Q: What does r²SCAN give for YAgFr2Br2Cl4 (I4/mmm) (remark: without LO-TO splitting)?
A: The highest Γ-point phonon frequency is 264 cm-1.

Task: estimate the GGA-PBEsol result for Rb2NaTcO4 (I-4) (remark: without LO-TO splitting).
Answer: highest Γ-point phonon frequency 797 cm-1

Task: estimate the LDA result for Cu3AsSe4 (P-43m) (at 0.5 GPa) (remark: without LO-TO splitting).
Answer: highest Γ-point phonon frequency 237 cm-1

Q: What does GAM give for CoPt3 (Pm-3m) (remark: without LO-TO splitting)?
A: The highest Γ-point phonon frequency is 199 cm-1.

Q: What does r²SCAN give for Cu2Ni (P-3m1) (+2.25% uniaxial strain along [11-20]) (remark: without LO-TO splitting)?
A: The highest Γ-point phonon frequency is 262 cm-1.

Q: What does MACE-MPA-0 (machine-learned potential) give for HgNiYGe2 (I-4m2) (+0.75% biaxial strain in the (001) plane) (remark: without LO-TO splitting)?
A: The highest Γ-point phonon frequency is 235 cm-1.

Q: What does SevenNet-0 (machine-learned potential) give for AlAg2BO4 (I-4) (remark: without LO-TO splitting)?
A: The highest Γ-point phonon frequency is 862 cm-1.

Q: What does LDA give for LiBeP (F-43m) (remark: without LO-TO splitting)?
A: The highest Γ-point phonon frequency is 484 cm-1.

Task: estimate the GGA-PBEsol result for TiTa2CN2 (Ama2) (remark: without LO-TO splitting).
Answer: highest Γ-point phonon frequency 774 cm-1

Task: estimate the GGA-PBEsol result for α-AlAgO2 (remark: without LO-TO splitting).
Answer: highest Γ-point phonon frequency 695 cm-1
Experimentally, it has a highest zone-centre phonon of 711 cm⁻¹ (3-layer polytype, powder, Raman).

Task: estimate the HSE06 result for AuPt5 (P4/mmm) (+1.2% biaxial strain in the (001) plane) (remark: without LO-TO splitting).
Answer: highest Γ-point phonon frequency 189 cm-1

Task: estimate the GGA-PBEsol result for ordered InSb0.75P0.25 (Cm) (remark: without LO-TO splitting).
Answer: highest Γ-point phonon frequency 282 cm-1

Task: estimate the HSE06 result for BiRhSe (P213) (at 10 GPa) (remark: without LO-TO splitting).
Answer: highest Γ-point phonon frequency 269 cm-1

Q: What does PET-OMat-S (machine-learned potential) give for CdAlLa2 (P4/mmm) (remark: without LO-TO splitting)?
A: The highest Γ-point phonon frequency is 197 cm-1.

Task: estimate the WC result for ZrNiCuAl (F-43m) (remark: without LO-TO splitting).
Answer: highest Γ-point phonon frequency 286 cm-1

Q: What does GGA-PBEsol give for ordered BeCd0.5Hg0.5Te2 (I-4) (remark: without LO-TO splitting)?
A: The highest Γ-point phonon frequency is 465 cm-1.

Q: What does HISS give for MoZn3N4 (I-42m) (remark: without LO-TO splitting)?
A: The highest Γ-point phonon frequency is 920 cm-1.

Q: What does r²SCAN give for CoLaH6 (R-3m) (remark: without LO-TO splitting)?
A: The highest Γ-point phonon frequency is 1975 cm-1.

Q: What does r²SCAN give for monoclinic wolframite NbScO4 (+2% uniaxial strain along [001]) (remark: without LO-TO splitting)?
A: The highest Γ-point phonon frequency is 817 cm-1.

Task: estimate the LDA result for rock-salt ZrC (Fm-3m) (+1.5% biaxial strain in the (110) plane) (remark: without LO-TO splitting).
Answer: highest Γ-point phonon frequency 454 cm-1
As measured, unstrained ZrC (Fm-3m) has a zone-centre TO phonon of 13 THz (zone-centre optical mode, TO and LO not distinguished).

Task: estimate the PET-OMat-S+D3(BJ) (machine-learned potential) result for delafossite GaCuO2 (R-3m) (-0.5% biaxial strain in the (10-10) plane) (remark: without LO-TO splitting).
Answer: highest Γ-point phonon frequency 706 cm-1
Experimentally, unstrained GaCuO2 (rhombohedral delafossite, R-3m) has a highest zone-centre phonon of 729 cm⁻¹ (Raman spectroscopy).

Task: estimate the HSE06 result for CuSr2O3 (Immm) (-2% biaxial strain in the (010) plane) (remark: without LO-TO splitting).
Answer: highest Γ-point phonon frequency 527 cm-1

Task: estimate the MACE-MPA-0 (machine-learned potential) result for Ag3LiY2Ba2 (I4mm) (-1% uniaxial strain along [001]) (remark: without LO-TO splitting).
Answer: highest Γ-point phonon frequency 279 cm-1

Q: What does PET-OMAD-S (machine-learned potential) give for ordered YGa0.5Al0.5 (P4/mmm) (remark: without LO-TO splitting)?
A: The highest Γ-point phonon frequency is 231 cm-1.

Q: What does PET-OMat-S (machine-learned potential) give for GaZnPdSr (R3m) (remark: without LO-TO splitting)?
A: The highest Γ-point phonon frequency is 196 cm-1.

Q: What does r²SCAN give for D019 Mn3Ge (-0.75% uniaxial strain along [0001]) (remark: without LO-TO splitting)?
A: The highest Γ-point phonon frequency is 275 cm-1.

Q: What does GGA-PBEsol give for ordered Ga0.5Sc0.5YN2 (Cm) (remark: without LO-TO splitting)?
A: The highest Γ-point phonon frequency is 602 cm-1.

Q: What does GGA-PBEsol give for TiGeSi2O8 (Immm) (remark: without LO-TO splitting)?
A: The highest Γ-point phonon frequency is 880 cm-1.

Task: estimate the LDA result for K4SiGeP4 (I222) (remark: without LO-TO splitting).
Answer: highest Γ-point phonon frequency 454 cm-1

Q: What does rVV10 give for ordered Bi2Te1.5S1.5 (Pmn21) (+2.25% shear strain between [010] and [100]) (remark: without LO-TO splitting)?
A: The highest Γ-point phonon frequency is 250 cm-1.

Q: What does SevenNet-l3i5 (machine-learned potential) give for AlFe2Zr2 (Immm) (remark: without LO-TO splitting)?
A: The highest Γ-point phonon frequency is 299 cm-1.

Q: What does r²SCAN give for In2Ga4P3Bi3 (P3m1) (remark: without LO-TO splitting)?
A: The highest Γ-point phonon frequency is 340 cm-1.